DFT results

When hcp Cd in P63/mmc is calculated with r²SCAN (remark: without LO-TO splitting), the maximum zone-center phonon frequency (no LO-TO splitting) is 95 1/cm.
We ran PBE on rhombohedral aluminium carbide (+1.5% biaxial strain in the (0001) plane) (remark: without LO-TO splitting) and found that its maximum zone-center phonon frequency (no LO-TO splitting) is 848 1/cm. Experiment gives unstrained Al4C3 (R-3m) a highest zone-centre phonon of 864.4 cm⁻¹ (powder, Raman).
When zinc-blende mercuric selenide (at 2 GPa) is calculated with PBE (remark: without LO-TO splitting), the maximum zone-center phonon frequency (no LO-TO splitting) is 124 1/cm. As measured, HgSe (F-43m) at ambient pressure has a highest zone-centre phonon of 133 cm⁻¹ (90 K, Raman scattering).
We ran CHGNet 0.3.0 (machine-learned potential) on ferroelectric sodium nitrite (+1.6% uniaxial strain along [010], other dimensions held) (remark: doubtful: it relaxed to a cell whose proportions differ from the given one's by over 8%; without LO-TO splitting) and found that its maximum zone-center phonon frequency (no LO-TO splitting) is 1272 1/cm. In experiments on unstrained NaNO2 (Imm2), the highest zone-centre phonon is 1327 cm⁻¹ (powder, Raman).
When the potassium magnesium iron fluoride K2MgFeF6 in C2/m is calculated with PBE (remark: without LO-TO splitting), the maximum zone-center phonon frequency (no LO-TO splitting) is 430 1/cm.
We ran PBEsol on ZrMoCN in P3m1 (remark: without LO-TO splitting) and found that its maximum zone-center phonon frequency (no LO-TO splitting) is 634 1/cm.
When PdNi3 intermetallic in Cmmm is calculated with PBEsol (remark: without LO-TO splitting), the maximum zone-center phonon frequency (no LO-TO splitting) is 301 1/cm.
When FeIr6Pt in P4/mmm is calculated with MACE-MPA-0 (machine-learned potential) (remark: without LO-TO splitting), the maximum zone-center phonon frequency (no LO-TO splitting) is 196 1/cm.
When the lithium lutetium indium oxide Li2LuInO4 in I-4m2 is calculated with SevenNet-l3i5 (machine-learned potential) (remark: without LO-TO splitting), the maximum zone-center phonon frequency (no LO-TO splitting) is 502 1/cm.
When ScAlO3 in Pm-3m is calculated with rigid-ion Morse (force field) (remark: without LO-TO splitting), the maximum zone-center phonon frequency (no LO-TO splitting) is 835 1/cm.
When a two-dimensional crystal of CdI2 (cadmium(II) iodide) is calculated with PBEsol (remark: without LO-TO splitting), the maximum zone-center phonon frequency (no LO-TO splitting) is 171 1/cm.
We ran LDA on CsCl-type caesium bromide in Pm-3m (+2.4% biaxial strain in the (110) plane, other dimensions held) (remark: without LO-TO splitting) and found that its maximum zone-center phonon frequency (no LO-TO splitting) is 79 1/cm. In experiments on unstrained CsBr (Pm-3m), the highest zone-centre phonon is 76.39 cm⁻¹ (measured phonon dispersion).
We ran optB88-vdW on Ge2SSe in R-3m (remark: without LO-TO splitting) and found that its maximum zone-center phonon frequency (no LO-TO splitting) is 193 1/cm.
We ran PET-MAD-S 1.6+D3(BJ) (machine-learned potential) on MgZnO2 in P-4m2 (-1.2% biaxial strain in the (100) plane) (remark: without LO-TO splitting) and found that its maximum zone-center phonon frequency (no LO-TO splitting) is 570 1/cm.
When In2S3 (indium sulphide) in R-3m (+1.5% biaxial strain in the (0001) plane, other dimensions held) is calculated with PBE+D3(BJ) (remark: without LO-TO splitting), the maximum zone-center phonon frequency (no LO-TO splitting) is 277 1/cm. As measured, unstrained In2S3 (beta, I41/amd) has a highest zone-centre phonon of 368 cm⁻¹ (300 K, Raman).
When ZnSiS3 in R3c is calculated with PET-OMat-S (machine-learned potential) (remark: without LO-TO splitting), the maximum zone-center phonon frequency (no LO-TO splitting) is 386 1/cm.